Calculations on a gallium-on-indium substitution (GaIn) (site 8 of 8) in ordered InAs<sub>0.625</sub>Sb<sub>0.375</sub> [Pm] (on 1 of 16 sublattice sites) with r2SCAN+rVV10 yield a theoretical E<sub>LUMO</sub> − E<sub>HOMO</sub> of 0.000 eV.
Calculations on CdSbO2Cl [P21/m] with DFT-LDA yield a theoretical minimum direct band gap of 2.432 eV.
Calculations on a neutral nitrogen-site vacancy (VN) (site 5 of 5) in Ga8 N7 P1 [Cm] (32-site supercell) with r2SCAN+D3(BJ)-ATM yield a theoretical largest energy gap near the Fermi level of 0.884 eV and a theoretical E<sub>LUMO</sub> − E<sub>HOMO</sub> of 0.000 eV.
Calculations on LiBa2Fe2N3 [C2/c] with MS1 yield a density of electronic states g(E) within roughly 0.4 eV on either side of the Fermi level of 0.168 states/eV per atom and a maximum spin magnetic moment on a single atom of 2.316 Bohr magnetons.
With DFT (r2SCAN), we obtain for Ni5Au4 [I4/mmm] (remark: doubtful) a density of electronic states g(E) within roughly 0.4 eV on either side of the Fermi level of 1.054 states/eV per atom.
Calculations on rocksalt cadmium sulphide with rev-vdW-DF2 yield a cell volume per atom of 20.4 Å³/atom. In the lab, CdS (F-43m) shows a volume of 24.81 Å³/atom (diffraction).
Calculations on the (010) surface of Ti6TaIn5 [Cmmm] (13.1 Å film) with vdW-DF2 (remark: doubtful: it includes the strain energy of another functional's geometry) yield a surface energy per unit area of 0.85 J m⁻².
Calculations on the (110) surface of Sc4PdIn3 [P4/mmm] (7.0 Å film) with DFT (PBEsol) yield a density of electronic states g(E) within roughly 0.2 eV on either side of the Fermi level of 0.984 states/eV per atom.
Calculations on a (010) slab of Al1 Ga2 P3 [Cc] (11.6 Å thick film) with HSEsol yield an ionization potential of 5.92 eV.
With r2SCAN+D3(BJ), we obtain for Br1 Cu1 Se2 [P2<sub>1</sub>/c] a lattice parameter a of 7.846 Å, a b-axis length of 4.830 Å and a c of 11.84 Å.
With MS1, we obtain for a neutral carbon interstitial defect (C<sub>i</sub>) in La1 Si1 Zn1 [P6<sub>3</sub>/mmc] (36-atom host supercell, chemical potentials taken from the elemental phases) (remark: doubtful: it includes the strain energy of another functional's geometry) a defect formation energy of 1.40 eV.
With DFT (r2SCAN), we obtain for cubic tantalum carbide a density of electronic states g(E) within roughly 0.4 eV on either side of the Fermi level of 0.296 states/eV per atom.
With HSE06+D3(BJ), we obtain for a sheet of Zr2Sn3S3Se7 [Cm] (1 layer) a theoretical band gap of 0.72 eV.
With DFT (PBEsol), we obtain for the (11-20) surface of Li2BaSrSb2 [P-3m1] (9.7 Å film) a theoretical minimum direct band gap of 0.995 eV.
Calculations on a (11-20) slab of Au1 C2 S1 V4 [P-6m2] (7.5 Å thick film) with hybrid DFT (HSE06) yield a density of electronic states g(E) within roughly 0.2 eV on either side of the Fermi level of 0.349 states/eV per atom.
Calculations on Ca1 Rb2 Se4 Zn2 [C2/m] with PBEsol+D3(BJ) (remark: doubtful: it includes the strain energy of another functional's geometry) yield a ΔE<sub>f</sub> of -1.16 eV atom⁻¹.